Formula  Space group  Functional  Band gap Eg neglecting spin-orbit coupling (r2SCAN) [eV]  measured
alpha-Si3N4  -  r2SCAN  5.34  optical gap 5.6 eV (powder, diffuse reflectance edge)
K2NaScBi2 intermetallic  Ibam  r2SCAN  1.11  -
La2WO6 (lanthanum tungsten oxide)  C2/c  r2SCAN  3.40  -
SrCaSi (strontium calcium silicide)  Pnma  r2SCAN  0.69  -